Formula & Space group & System & Method & Remark & Result & experiment \\
\hline
Zn2SSe & P3m1 & - & MACE-MPA-0 (machine-learned potential) & - & V/N 22.0 Å³ per atom & - \\
hcp Ag & P63/mmc & - & GFN1-xTB (tight binding) & - & V/N 18.9 Å³ per atom & volume 17.81 Å³/atom (diffraction) \\
Co2Ta & Fd-3m, no. 227 & - & PET-OMat-S (machine-learned potential) & without LO-TO splitting & ω_max(Γ) 357 cm^-1 & - \\
BiNbTa2O10 & Amm2, no. 38 & - & PBE & - & E_f -2.17 eV/atom & - \\
Si & I4/mmm, no. 139 & started as Immm & LDA & - & N(E) within ~0.2 eV of E_F 0.401 states/eV per atom; average Fermi velocity 17.69 10⁵ m/s; energy difference ΔE relative to the diamond-type (A4) structure 388.2 meV atom⁻¹ & - \\
La2Ag17 & R-3m & - & r²SCAN & - & E_f -0.10 eV/atom & - \\
ordered Hf0.5Zr0.5SSe & - & atomically thin sheet, +2% biaxial strain in its plane & HSE03 & - & calculated minimum direct band gap 1.525 eV & - \\
Ni5Co6Rh & P3m1, no. 156 & -0.8% uniaxial strain along [0001] & PBE & - & V/N 11.2 Å³ per atom & - \\
rhombohedral AgBiSe2 & R-3m & +1.5% uniaxial strain along [0001] & MACE-MPA-0 (machine-learned potential) & - & ΔE vs. the undeformed cell 0.743 meV atom⁻¹; uniaxial normal stress (compression negative) 0.633 GPa & - \\
SnGeSe2 & - & sheet, +4% biaxial strain in its plane & PBE & - & hole effective mass m_h* harmonically averaged over directions 0.300 m0 & - \\
CdMnBa2O4 & P4/mmm, no. 123 & +2.4% biaxial strain in the (001) plane & optB86b-vdW+U & - & N(E) within ~0.4 eV of E_F 0.145 states/eV per atom; maximum spin magnetic moment on a single atom 3.111 μB & - \\
PHF2 & P212121, no. 19 & -0.75% biaxial strain in the (001) plane & vdW-DF-cx & - & calculated band-gap energy 2.79 eV & - \\
AgSc2GeN4 & P-6m2, no. 187 & +0.75% shear strain between [0001] and [11-20] & PBEsol & doubtful & N(E) within ~0.2 eV of E_F 0.202 states/eV per atom & - \\
Cs2Pb2Cl3Br3 & Pmmm & +2.4% uniaxial strain along [010], other dimensions held & SevenNet-0 (machine-learned potential) & - & ΔE vs. the undeformed cell 2.976 meV atom⁻¹; uniaxial normal stress (compression negative) 0.949 GPa & - \\
rhombohedral Bi & R-3m, no. 166 & -1.5% biaxial strain in the (0001) plane & r²SCAN & - & N(E) within ~0.2 eV of E_F 0.089 states/eV per atom; ΔE vs. the undeformed cell 3.288 meV atom⁻¹; mean in-plane stress (negative in compression) -0.940 GPa & - \\
ordered K0.5Na0.5HTe & Pm, no. 6 & - & PBE & - & hole effective mass m_h* harmonically averaged over directions 0.648 m0 & - \\
Gd2O2Se & P-3m1, no. 164 & -0.75% uniaxial strain along [0001] & PBEsol & - & lowest optical-branch frequency at the BZ center (negative for an imaginary mode) 104.0 cm^-1 & - \\
ReMoS4 & Pm, no. 6 & -0.5% uniaxial strain along [100] & r2SCAN+D3(BJ) & - & N(E) within ~0.2 eV of E_F 0.498 states/eV per atom; ΔE vs. the undeformed cell 0.211 meV atom⁻¹; uniaxial normal stress (compression negative) -0.706 GPa & - \\
NiAs-type MnSe & P63/mmc, no. 194 & -1% biaxial strain in the (0001) plane & LDA & - & lowest optical-branch frequency at the BZ center (negative for an imaginary mode) 117.3 cm^-1 & - \\
VWN2 & Imm2 & +2.4% uniaxial strain along [001], other dimensions held & r2SCAN+rVV10 & - & N(E) within ~0.2 eV of E_F 0.539 states/eV per atom; average Fermi velocity 3.724 10⁵ m/s & - \\
ordered W0.5Mo0.5Se2 & - & atomically thin sheet, +2.25% uniaxial strain in its plane, at right angles to a shortest lattice vector & GFN1-xTB (tight binding) & - & ΔE vs. the undeformed cell 4.241 meV atom⁻¹; σ_2D (uniaxial, tensile positive) 1.847 N/m & - \\
V2NdCaO5 & P4/mmm, no. 123 & on the lattice of BaNdV2O5 & r2SCAN+rVV10 & doubtful & N(E) within ~0.2 eV of E_F 0.681 states/eV per atom & - \\
CoPd2Ni & P2/m & - & PET-OMat-S (machine-learned potential) & without LO-TO splitting & ω_max(Γ) 259 cm^-1 & - \\
ordered AlP0.5Sb0.5 & R3m, no. 160 & at 8 GPa & SevenNet-l3i5+D3(BJ) (machine-learned potential) & - & lowest optical-branch frequency at the BZ center (negative for an imaginary mode) 43.33 cm^-1 & - \\